Calculated properties

FePt₂Ni (P4/mmm), uniaxial strain ∥ [100]: -0.5% / EAM (force field) / atomic volume 12.7 A^3/atom
AuGe₄ (Ccce) / DFT (LDA) (remark: doubtful: the k-mesh, or the interpolation on it, may be too coarse) / near-Fermi-level density of states (DOS, window half-width ≈ 0.2 eV) 0.401 states/eV per atom
AgCuHgGeSe₄ (Ama2), uniaxial strain ∥ [100]: +1.2% / DFT-PBEsol / atomic volume 24.5 A^3/atom
HfNi₂Si₂ (I4/mmm), uniaxial strain ∥ [110]: -1% / SG4 / near-Fermi-level density of states (DOS, window half-width ≈ 0.2 eV) 0.541 states/eV per atom / strain energy 0.871 meV atom⁻¹ / longitudinal stress in uniaxial tension (+) or compression (−) -2.285 GPa
Al₄SiC₄ (P6₃mc), uniaxial strain ∥ [0001]: -1% / r2SCANh / calculated energy gap 2.05 eV; vs measured: unstrained Al4SiC4 (hexagonal wurtzite-type Al4SiC4, P63mc): band gap 2.5 eV (phase modulated spectroscopic ellipsometry)
CdZn₃SnO₆ (R3m) / DFT-HSE06 / calculated energy gap 1.31 eV
Rh₃Cu₂Ag₂ (I4mm) / r2SCAN+D3(BJ)-ATM / near-Fermi-level density of states (DOS, window half-width ≈ 0.4 eV) 0.847 states/eV per atom / spin polarization near E_F -16.66 % / maximum local spin moment 0.646 μ_B
Ta5W4 (P-3m1) / PET-OMat-S (machine-learned potential) (remark: without LO-TO splitting) / highest-frequency Γ mode without LO–TO splitting 183 cm^-1